Ba2B5O9(OH) (P21/c): calculated and measured properties

Volume
- calculated, DFT-r2SCAN: 11.73 Å³/atom
- experiment: 11.64 Å³/atom (293 K, diffraction)